First-principles data

We ran rVV10 on C9H9ClO3 (P21) (at 0.5 GPa) (remark: without LO-TO splitting) and found that its maximum zone-center phonon frequency (no LO-TO splitting) is 3148 cm⁻¹.
We ran PET-OMat-S (machine-learned potential) on Sc4AgGa2In (R-3m, no. 166) (remark: without LO-TO splitting) and found that its maximum zone-center phonon frequency (no LO-TO splitting) is 205 cm⁻¹.
When PrFe2C2 (I4/mmm, no. 139) is calculated with PET-OMat-S (machine-learned potential) (remark: without LO-TO splitting), the maximum zone-center phonon frequency (no LO-TO splitting) is 589 cm⁻¹.
When rock-salt ScN (Fm-3m, no. 225) is calculated with SevenNet-0 (machine-learned potential) (remark: without LO-TO splitting), the maximum zone-center phonon frequency (no LO-TO splitting) is 217 cm⁻¹. Experiment gives ScN (Fm-3m) a highest zone-centre phonon of 340.7 cm⁻¹ (film, spectroscopic ellipsometry).